Calculated properties

NiKO₆I (P312), uniaxially strained by -1.2% along [0001] by vdW-DF-C09 → E(ε) − E(0) 0.382 meV atom⁻¹, stress along the uniaxial loading direction (positive for tension) -0.564 GPa
FeHg (P4/mmm), keeping the PtFe lattice by PBEsol+DMFT → largest long-lived d-shell local moment in the paramagnetic state 1.939 Bohr magnetons, largest instantaneous d-electron local moment 2.324 Bohr magnetons
CuBC4N4 (P-43m), +1% biaxial strain in the (110) plane by B3LYP (remark: doubtful: the step to a band edge, which was taken from another method's bands, may not hold here) → theoretical minimum direct energy gap 5.247 eV
RuLuBa₂O₆ (Fm-3m) by PBEsol+DMFT → theoretical bandgap 1.33 eV
ordered GeSe₀.₅Te₀.₅ (Pmn2₁) by evGW0@PBEsol → theoretical bandgap 0.65 eV
Zr3TiSb4 (P3m1) by PBEsol (remark: without LO-TO splitting) → highest-frequency Γ mode without LO–TO splitting 250 cm^-1
rock-salt GaTe (Fm-3m), -0.5% uniaxial strain along [110] by PET-OMat-S (machine-learned potential) → V/N 25.9 Å³/atom; vs expt.: unstrained GaTe (C2/m): volume 29.94 Å³/atom (diffraction)
Zn₂HgCdTe₄ (Pm) by SevenNet-l3i5+D3(BJ) (machine-learned potential) → arithmetic mean of the Voigt and Reuss shear moduli 14.06 GPa, E_VRH 38.05 GPa, Hill-averaged Poisson ratio 0.353, polycrystalline longitudinal sound velocity 3.134 km s⁻¹, polycrystalline transverse sound velocity 1.493 km s⁻¹, Debye temperature from elastic constants 158.5 K
RhSn2 (Cmce), +2% biaxial strain in the (010) plane, other dimensions held by PBEsol → D(E) averaged from about 0.4 eV below to about 0.4 eV above E_F 0.395 states/eV per atom, E(ε) − E(0) 12.89 meV atom⁻¹, mean in-plane stress σ_∥ (positive = tensile) 4.864 GPa
NiW₅ (Cmmm) by HSE06 → theoretical bandgap 0.00 eV
In₄AlPBi₄ (Imm2) by PET-OMAD-S (machine-learned potential) → arithmetic mean of the Voigt and Reuss shear moduli 15.40 GPa, E_VRH 40.90 GPa, Hill-averaged Poisson ratio 0.328, polycrystalline longitudinal sound velocity 2.995 km s⁻¹, polycrystalline transverse sound velocity 1.516 km s⁻¹, Debye temperature from elastic constants 156.9 K
L12 Co₃Nb (Pm-3m), uniaxially strained by -1.6% along [001] by r2SCAN → theoretical bandgap 0.00 eV